DFT results

r²SCAN+U gives monoclinic Cr1 Mn7 O16 in #10 an effective density of states in the valence band at 300 K of 3.4e+20 per cm³, an E(VB) − E(VB−1) in the spin channel of the valence-band maximum of 0.00 eV and a ΔE to VB top of opposite spin of 0.68 eV.
r2SCAN gives monoclinic Cu1 Ga3 Yb1 in #12 a real permittivity ε′ at 633 nm of -0.84 and a dielectric loss factor ε″ at 633 nm wavelength of 22.
r2SCAN predicts that K5Mo4O14F in C2/c has a volume of 16.6 Å³ per atom. In the lab, it shows a volume of 16.63 Å³/atom (293 K, diffraction).
r2SCAN predicts that monoclinic As3 P2 S1 Sc6 in #12 has a G-modulus of 68.2 GPa, an elastic modulus (E) of 166 GPa, a lateral contraction ratio ν of 0.22, a crystallographic density Dx of 4.18 g cm⁻³, a bulk modulus of 97.6 GPa and a universal anisotropy index (5G_V/GR + KV/KR − 6) of 0.28.
r2SCAN gives tetragonal Au1 Hg1 Mg2 Sc2 Zn2 in #115 a volume of 18.4 Å³ per atom.
r2SCAN predicts that hexagonal Ir1 Ta2 V3 in #194 (remark: metallic, and in good metals electrons carry most of the heat) has a B/G ratio of 2.36, a longitudinal sound velocity vL of 5.42 km s⁻¹, a vt of 2.82 km s⁻¹, a Debye-averaged speed of sound of 3.16 km s⁻¹, a Debye temperature (ΘD) of 381 K and a theoretical minimum κL of 1.0 W/(m·K).
r2SCAN predicts that orthorhombic Au1 Ba3 In1 in #69 has a first-neighbor distance r(In–In) of 2.90 angstrom and a shortest Ba–Au bond length of 3.39 angstrom.
r²SCAN+rVV10 predicts that tetragonal Cs2 Ge1 I4 in #139 has a volume of 46.0 Å³ per atom.
r²SCAN+rVV10 gives monoclinic As2 Mg1 S4 in #12 a B/G ratio of 1.31, a longitudinal sound velocity vL of 4.04 km s⁻¹, a vt of 2.48 km s⁻¹, a Debye-averaged speed of sound of 2.74 km s⁻¹, a Debye temperature (ΘD) of 293 K and a theoretical minimum κL of 0.65 W/(m·K).
r²SCAN+U+rVV10 predicts that monoclinic Cl12 Li1 V5 in #12 has a V 3d PDOS per atom integrated over occupied states of 3.6, a V 3d-band center vs. EF (occupied states) of -1.42 eV, a Cl 3p PDOS per atom integrated over occupied states of 5.5 and a Cl 3p-band center vs. EF (occupied states) of -3.91 eV.
r2SCAN gives AgMgCr2O8 in C2/m an Ag 4d PDOS per atom integrated over occupied states of 9.3, an Ag 4d-band center vs. VBM (occupied states) of -2.82 eV, a Cr 3d PDOS per atom integrated over occupied states of 3.9, a Cr 3d-band center vs. VBM (occupied states) of -4.29 eV, an O 2p PDOS per atom integrated over occupied states of 4.7 and an O 2p-band center vs. VBM (occupied states) of -2.93 eV.
r2SCAN gives monoclinic F7 Na3 Pb1 in #8 a theoretical lowest direct bandgap including spin-orbit interaction of 3.73 eV.
r2SCAN predicts that beta-TiFeH in #51 has an imaginary dielectric function ε2 (interband only) at 3 eV of 21 and an imaginary dielectric function ε2 (interband only) at 5 eV of 9.5.
r2SCAN gives cubic Au1 Mg1 Pd1 Zr1 in #216 a shortest Mg–Au bond length of 2.86 angstrom, a shortest Mg–Pd bond length of 2.86 angstrom and a shortest Zr–Pd bond length of 2.86 angstrom.
r2SCAN gives orthorhombic Cu1 Ge2 Mg2 Ni1 in #72 a maximum ρλ over the transport axes of 16.3 ×10⁻¹⁶ Ω m².
r2SCAN predicts that orthorhombic Ge6 Mn6 Yb1 in #38 has an average Bader volume of Yb of 15.0 Å^3, an average Bader volume of Mn of 12.3 Å^3 and an average Bader volume of Ge of 18.9 Å^3.
r2SCAN predicts that trigonal Ca2 Ga1 Zn6 in #164 has a volume of 18.3 Å³ per atom.
r2SCAN predicts that Ta5W4Cu in P4/mmm has a theoretical band gap Eg of 0.00 eV.
r2SCAN predicts that orthorhombic Hf3 Mn2 Ru1 in #65 has a d ln μ/d ln V of the magnetic moment μ of 1.93 and a bulk modulus of 146 GPa.
r2SCAN gives RaSi2O2N2 in Pbcn an energy above hull (E_hull) of 0.0 meV atom⁻¹, a cohesive energy Ec of 5.96 eV/atom, a crystallographic density Dx of 5.89 g cm⁻³ and a SOC-corrected formation energy of -2.238 eV/atom.
HSE06 predicts that monoclinic Cr1 Gd1 O6 Ru1 in #9 has a largest magnitude of the magnetisation integrated over one Gd-centred atomic sphere of 6.87 μ_B, a largest magnitude of the magnetisation integrated over one Cr-centred atomic sphere of 1.68 μ_B, a largest magnitude of the magnetisation integrated over one Ru-centred atomic sphere of 1.60 μ_B and a largest magnitude of the magnetisation integrated over one O-centred atomic sphere of 0.17 μ_B.
r2SCAN predicts that orthorhombic B4 Nb3 V3 in #38 has a single-crystal elastic constant C44 of 198 GPa, a single-crystal elastic constant C55 of 206 GPa and a single-crystal elastic constant C66 of 218 GPa.
r²SCAN+U gives monoclinic Mo1 O8 P2 Sn1 in #12 an average Bader volume of Sn of 20.5 Å^3, an average Bader volume of Mo of 10.5 Å^3, an average Bader volume of P of 2.9 Å^3 and an average Bader volume of O of 15.2 Å^3.
r2SCAN predicts that orthorhombic Si1 Ta1 Ti1 in #70 (remark: metallic, and in good metals electrons carry most of the heat) has a Wiedemann–Franz estimate of κe at T = 300 K of 18 W/(m·K), a B/G ratio of 1.50, a longitudinal sound velocity vL of 6.31 km s⁻¹, a vt of 3.75 km s⁻¹, a Debye-averaged speed of sound of 4.15 km s⁻¹, a Debye temperature (ΘD) of 493 K and a theoretical minimum κL of 1.2 W/(m·K).